DFT results

Formula & Space group & Method & Result & expt. \\
\hline
ScMgGe & P63/mmc & PET-OMAD-S (machine-learned potential) & shear modulus (Hill average) 43.32 GPa; Young's modulus (Hill average) 108.2 GPa; Poisson's ratio (Hill average) 0.248; longitudinal speed of sound in a polycrystal 5.526 km/s; transverse speed of sound in a polycrystal 3.197 km/s; elastic Debye temperature 399.2 K & - \\
Ti3Ta2Ru4Cu & P4mm & MACE-MPA-0 (machine-learned potential) & shear modulus (Hill average) 67.77 GPa; Young's modulus (Hill average) 181.9 GPa; elastic constant C11 311.9 GPa; elastic constant C12 146.7 GPa; elastic constant C13 151.4 GPa; elastic constant C33 224.3 GPa & - \\
ordered Cd0.75Hg0.25Se0.75Te0.25 & P3m1 & PET-OMAD-S (machine-learned potential) & shear modulus (Hill average) 13.65 GPa; Young's modulus (Hill average) 37.38 GPa; elastic constant C11 66.53 GPa; elastic constant C12 41.22 GPa; elastic constant C13 33.64 GPa; elastic constant C33 78.13 GPa & - \\
Ba2TiPbO6 & Amm2 & SevenNet-0 (machine-learned potential) & shear modulus (Hill average) 56.06 GPa; Young's modulus (Hill average) 138.4 GPa; Poisson's ratio (Hill average) 0.234; longitudinal speed of sound in a polycrystal 4.877 km/s; transverse speed of sound in a polycrystal 2.873 km/s; elastic Debye temperature 381.8 K & - \\
Co3Cu4 & R-3m & PET-OMat-S (machine-learned potential) & shear modulus (Hill average) 66.56 GPa; Young's modulus (Hill average) 175.8 GPa; elastic constant C11 291.5 GPa; elastic constant C12 130.8 GPa; elastic constant C13 85.64 GPa; elastic constant C33 283.9 GPa & - \\
ordered ScIn0.5Al0.5O3 & P-6m2 & SevenNet-l3i5+D3(BJ) (machine-learned potential) & shear modulus (Hill average) 64.89 GPa; Young's modulus (Hill average) 173.2 GPa; elastic constant C11 269.6 GPa; elastic constant C12 171.6 GPa; elastic constant C13 116.1 GPa; elastic constant C33 241.7 GPa & - \\
LiBr & F-43m & GGA-PBEsol & shear modulus (Hill average) 6.16 GPa; Young's modulus (Hill average) 16.84 GPa; energy relative to the rocksalt structure 18.49 meV/atom; Poisson's ratio (Hill average) 0.367; longitudinal speed of sound in a polycrystal 3.151 km/s & LiBr (Fm-3m): Poisson's ratio = 0.267 (single crystal, 300 K), longitudinal speed of sound = 3.621 km/s (isotropic speed); LiBr (NaCl structure, Fm-3m): Young's modulus = 37.67 GPa (polycrystal, 298 K, Voigt-Reuss-Hill average of single-crystal constants, from single-crystal elastic constants); LiBr (rock salt, Fm-3m): shear modulus = 15.06 GPa (295 K, Hill average of single-crystal elastic constants, ultrasonic pulse) \\
YSc2GaN4 & I4/mmm & DFT-LDA & shear modulus (Hill average) 127.6 GPa; Young's modulus (Hill average) 317.5 GPa; elastic constant C11 354.9 GPa; elastic constant C12 94.32 GPa; elastic constant C13 142.8 GPa & - \\
MgCdAsCl & P-6m2 & PW91 & shear modulus (Hill average) 15.79 GPa; Young's modulus (Hill average) 42.31 GPa; elastic constant C11 61.05 GPa; elastic constant C12 44.79 GPa; elastic constant C13 19.92 GPa; elastic constant C33 106.5 GPa & - \\
rock-salt MgSe & Fm-3m & r²SCAN & shear modulus (Hill average) 46.56 GPa; Young's modulus (Hill average) 113.2 GPa; elastic constant C11 124.8 GPa; elastic constant C12 37.01 GPa; elastic constant C44 48.45 GPa & - \\
PtCoGeSi & P21 & PET-OMat-S (machine-learned potential) & shear modulus (Hill average) 47.35 GPa; Young's modulus (Hill average) 129.1 GPa; Poisson's ratio (Hill average) 0.363; longitudinal speed of sound in a polycrystal 4.539 km/s; transverse speed of sound in a polycrystal 2.106 km/s; elastic Debye temperature 294.4 K & - \\
wurtzite CdTe & P63mc & GGA-PBE & shear modulus (Hill average) 13.41 GPa; Young's modulus (Hill average) 35.72 GPa; elastic constant C11 54.46 GPa; elastic constant C12 28.61 GPa; elastic constant C13 22.49 GPa & CdTe (F-43m): shear modulus = 14.2 GPa, Young's modulus = 38 GPa (polycrystal, 298 K) \\